First-principles data

compound  space group  system  method  remark  result  measured
ordered SnS1.2Se0.8  Cm  -  HSE06+D3(BJ)  -  calculated widest gap near the Fermi level 1.625 eV; calculated gap between filled and empty levels 1.625 eV  SnS1.2Se0.8 (alloy, P-3m1): band gap 1.71 eV (300 K, piezoreflectance)
US2O9  P-1  P-for-O substitution (site 1 of 9), site fraction 1/18  r²SCAN  -  calculated widest gap near the Fermi level 1.207 eV; calculated gap between filled and empty levels 1.085 eV  -
Rb3NbSe3Te  R3m  neutral antisite Nb on the Te sublattice, simulation box of 32 atoms  evGW@r2SCAN  -  calculated widest gap near the Fermi level 2.214 eV; calculated gap between filled and empty levels 2.214 eV  -
potassium metaborate (KBO2)  R-3c  neutral vacant B site, simulation box of 48 atoms  HSEsol  -  calculated widest gap near the Fermi level 2.945 eV; calculated gap between filled and empty levels 2.945 eV; net spin moment of the cell 1 μB; largest spin moment on one atom 0.487 μB  -
Pb3SSe2  P21/m  neutral vacant Se site (site 2 of 2), simulation box of 24 atoms  HSE  -  calculated widest gap near the Fermi level 0.411 eV; calculated gap between filled and empty levels 0.411 eV  -
alumina (Al2O3)  Pm  neutral vacant O site (site 1 of 9), simulation box of 30 atoms  DD-r2SCANH  -  calculated widest gap near the Fermi level 5.948 eV; calculated gap between filled and empty levels 5.948 eV  undoped Al2O3 (α (sapphire), R-3c): band gap 8.8 eV
BaOsCoO6  P312  neutral Co self-interstitial, simulation box of 27 atoms  HISS  -  calculated widest gap near the Fermi level 2.576 eV; calculated gap between filled and empty levels 2.576 eV; net spin moment of the cell 0.000 μB; largest spin moment on one atom 0.030 μB  -
GaAlS3  R32  -  GGA-PBEsol  -  calculated widest gap near the Fermi level 1.340 eV; calculated gap between filled and empty levels 1.340 eV  -
CrMn2SbO6  P21/c  -  HSE  not the ground state  calculated widest gap near the Fermi level 3.292 eV; calculated gap between filled and empty levels 3.292 eV; largest spin moment on one atom 4.405 μB  ordered moment 4.8 μB (for Mn, 2 K, neutron powder diffraction)
HfTeH2  R3m  I substituting for Te, 1 in 16  rev-vdW-DF2  -  calculated widest gap near the Fermi level 0.474 eV; calculated gap between filled and empty levels 0.000 eV  -
MgCdZn4O6  P3  Al-for-Zn substitution (site 1 of 2), site fraction 1/12  GGA-PBEsol  -  calculated widest gap near the Fermi level 0.883 eV; calculated gap between filled and empty levels 0.000 eV  -
ordered In0.25Ga0.75As  P3m1  neutral vacant In site, simulation box of 32 atoms  HSE  doubtful  calculated widest gap near the Fermi level 0.668 eV  In0.25Ga0.75As (alloy, F-43m): band gap 1.18 eV (film, strained on GaAs, optical measurement)
RhSbS3  -  sheet  HISS  -  calculated widest gap near the Fermi level 1.425 eV; calculated gap between filled and empty levels 1.425 eV  -
InGa2Al5N8  P-4m2  -  HSE  -  calculated widest gap near the Fermi level 3.757 eV; calculated gap between filled and empty levels 3.757 eV  -
BeCdGe2As4  I-4  Si substituting for Ge (site 1 of 2), 1 in 10  GGA-PBEsol  -  calculated widest gap near the Fermi level 0.402 eV; calculated gap between filled and empty levels 0.402 eV  -
barium magnesium fluoride (BaMgF4)  Cmc21  Cl-for-F substitution (site 3 of 4), with 12.5% chlorine  N12-SX  -  calculated widest gap near the Fermi level 7.473 eV; calculated gap between filled and empty levels 7.473 eV  undoped BaMgF4 (Cmc21): optical gap 9.5 eV (absorption onset from transmission and excitation spectra)